Computed values

According to BEEF-vdW, with its ensemble's spread, Sn3Lu5 (P63/mcm, no. 193) has a ΔE_f of -0.6 eV per atom.
At the revTPSS level, claudetite (arsenic trioxide) shows a ΔE_f of -1.2 eV per atom. Experimentally, it has a formation enthalpy of -313 kcal/mol for As4O6 (monoclinic, 298 K).
According to r2SCAN meta-GGA, rutile zinc fluoride has an effective isotropic shear modulus μ of 37.5 GPa, a polycrystalline elastic modulus E of 102 GPa, an isotropic Poisson's ratio of 0.355, a c11 of 133 GPa, a c12 of 104 GPa and a c13 of 97.6 GPa. Experimentally, it has a shear modulus of 39.37 GPa (rutile, 296 K, Hill average from single-crystal elastic constants, ultrasonic pulse), a Poisson's ratio of 0.341 (rutile, 298 K, Hill average of single-crystal constants, ultrasonic pulse), a C11 of 125.5 GPa, a C12 of 91.8 GPa and a C13 of 83 GPa.
According to PBE+D3, dicalcium cuprate (Immm, no. 71) has a c33 of 269 GPa, a c44 of 104 GPa and a c66 of 39.9 GPa.